With HSE06, we obtain for CsNbF3 (Pm-3m) a cell volume per atom of 16.7 A^3/atom.
Calculations on Rb4Br2IClF4 (Amm2) with r2SCAN+SOC yield a cell volume per atom of 27.3 A^3/atom.
With LDA, we obtain for YSc2InN4 (P4/mmm) a cell volume per atom of 12.1 A^3/atom.
With PBEsol, we obtain for NaPbIrH6 (F-43m) a cell volume per atom of 11.1 A^3/atom.
Calculations on LuTaO4 (I-4m2) with PBEsol yield a cell volume per atom of 14.1 A^3/atom. In the lab, LuTaO4 (P2/c) shows a volume of 11.92 Å³/atom (diffraction).
With rVV10, we obtain for TiMo3S6Te2 (P3m1) a cell volume per atom of 20.7 A^3/atom.
With PBEsol, we obtain for Ca2HgO3 (R-3m) a cell volume per atom of 15.7 A^3/atom.
With r2SCAN+D3(BJ), we obtain for Mg2Sc2S2Se3 (P-3m1) a cell volume per atom of 24.3 A^3/atom.
Calculations on CoNi2Pt3Cu6 (C2/m) with PBEsol yield a cell volume per atom of 12.3 A^3/atom.
Calculations on Ga2Te5 (Cmc2_1) with r2SCAN+D3(BJ) yield a cell volume per atom of 32.4 A^3/atom.
With r2SCAN, we obtain for ordered InP0.5As0.5 (R3m) a cell volume per atom of 27.1 A^3/atom.
With r2SCAN, we obtain for wurtzite CdTe (P6_3mc) a cell volume per atom of 35.3 A^3/atom. Measurements on CdTe (F-43m) find a volume of 34.01 Å³/atom (diffraction).
Calculations on YHfNi4Ga2 (P-6m2) with r2SCAN yield a cell volume per atom of 15.1 A^3/atom.
Calculations on Sn2GePb5 (Cmm2) (+3% biaxial strain in the (001) plane) with HSE06 yield a cell volume per atom of 38.4 A^3/atom.
With PET-OMat-S (machine-learned potential), we obtain for Ta2Cr (P4/nmm) a cell volume per atom of 16.1 A^3/atom.
Calculations on LaPdAsF (P4/nmm) with HSE06 yield a cell volume per atom of 18.3 A^3/atom.